MnFeIr2Co2In2 in P-4m2
functional: PBEsol+DMFT
highest long-lived on-site d-electron moment in the paramagnetic (PM) phase: 3.813 μB
largest instantaneous d-shell magnetic moment: 3.939 μB

orthorhombic CsAgSe in Cmcm, #63
functional: PBEsol0
calculated band gap: 3.41 eV

AmP in R-3m
functional: SCAN+rVV10
remark: not the ground state; doubtful: it includes the strain energy of another functional's geometry
enthalpy of formation: -1.31 eV/atom

rhombohedral RbGdTe₂ in R3̄m, #166
functional: DFT (PBEsol)
remark: without LO-TO splitting
maximum zone-center phonon frequency (no LO-TO splitting): 143 cm⁻¹

tetragonal FeRh₃Ni₃ in I4mm, #107, on the lattice of FeCo3Ni3
functional: HSE06 hybrid DFT
calculated band gap: 0.00 eV

tetragonal Mo₈Cr in I4/mmm, #139, +2% biaxial strain in the (001) plane, other dimensions held
functional: HSE06 hybrid DFT
calculated band gap: 0.00 eV

trigonal Co₅Pd in P3̄m1, #164
functional: HSE06 hybrid DFT
average DOS within approximately ±0.2 eV of the Fermi level: 0.438 states/eV per atom
spin polarisation near the Fermi level: -49.77 %
maximum local spin moment: 2.157 μB

rhombohedral ordered AlAs₀.₃₇₅Sb₀.₆₂₅ in R3m, #160, R3m order with 25% unlike pairs
functional: DFT (PBEsol)
V/N: 26.9 Å³ per atom

tetragonal Ag₆CdGe in P4/mmm, #123
functional: r2SCAN meta-GGA
crystal density: 9.809 g/cm^3
average distance from each atom to its closest neighbor: 2.903 angstrom
cell parameter a: 4.125 angstrom
unit-cell edge length c: 8.280 angstrom
⟨dNN⟩ (Ge site, 12-fold coordination): 2.905 angstrom

hexagonal Sc₃Sb₂Te in P6₃/mmc, #194, +1% uniaxial strain along [1-100]
functional: r2SCAN meta-GGA
avg. transverse strain εT: -0.283 %

tetragonal LaAu₂Li₂ in I4/mmm, #139
functional: TM
V/N: 20.6 Å³ per atom

Ga3N2Sb in R3
functional: LAK
average DOS within approximately ±0.4 eV of the Fermi level: 0.059 states/eV per atom

cubic Pt₇Cu in Fm3̄m, #225
functional: MACE-MPA-0 (machine-learned potential)
V/N: 15.2 Å³ per atom
lab value: volume = 14.77 Å³/atom (diffraction)

monoclinic C₂H₄N₂O₂ in P2₁/c, #14
functional: vdW-DF-cx
calculated min. direct gap: 3.575 eV

rhombohedral MgB₂GeO₆ in R3̄, #148
functional: DFT (PBEsol)
enthalpy of formation: -2.39 eV/atom

Na2AgBiS4 in P4/n, P-4 order with 33% unlike pairs
functional: r2SCAN meta-GGA
remark: doubtful
relative energy E_rel (reference: I4̄ ordering): 13.85 meV/atom